Computed values

We ran DFT-PBEsol on NbY (space group #187) and found that its lowest q = 0 optical phonon frequency ν_opt (minus sign if imaginary) is 54.27 cm^-1. When SnAl₂Ga₂O₈ (space group #12) (biaxially strained by -1% in the (100) plane) is calculated with DFT-PBEsol, the total energy per atom referenced to zero strain is 2.290 meV per atom and the average in-plane normal stress (+ tensile, − compressive) is -3.291 GPa. We ran DFT-PBEsol on GaIn₃O₆ (space group #155) (biaxially strained by +0.75% in the (101̄0) plane) and found that its volume is 12.1 Å³ per atom. As measured, unstrained AlCu (C2/m) has a Young's modulus of 155 GPa. We ran PET-MAD-S 1.6 (machine-learned potential) on AlCu (space group #221) (at the lattice parameters of NiAl) and found that its G_Hill is 53.66 GPa, its isotropic Young's modulus in the Voigt–Reuss–Hill (VRH) scheme is 146.9 GPa, its c11 is 207.8 GPa, its c12 is 175.7 GPa and its c44 is 113.1 GPa. We ran SevenNet-l3i5 (machine-learned potential) on NiCoAl2 (space group P4/mmm) and found that its volume is 11.9 Å³ per atom. When GeSi₂O₆ (space group #5) (-1.6% [001] uniaxial strain) is calculated with DFT-PBE, the total energy per atom referenced to zero strain is 1.099 meV per atom and the applied uniaxial stress (σ > 0 for tension) is -1.373 GPa. We ran PET-OMat-S (machine-learned potential) on ZrTiN2 (space group P4/mmm) (+0.5% uniaxial strain along [001]) and found that its total energy per atom referenced to zero strain is 0.387 meV per atom and its applied uniaxial stress (σ > 0 for tension) is 2.186 GPa. We ran DFT-PBEsol on GaInSc₂Se₆ (space group #146) (biaxially strained by +2% in the (0001) plane) and found that its unit-cell parameter a is 6.852 Å, its c-axis length is 17.70 Å, its mass per unit volume is 5.180 g cm⁻³, its avg. NN distance r_NN is 2.640 Å, its minimum distance from Se to its nearest neighbors is 2.613 Å and its longest Se–neighbour distance in the first coordination sphere is 2.833 Å.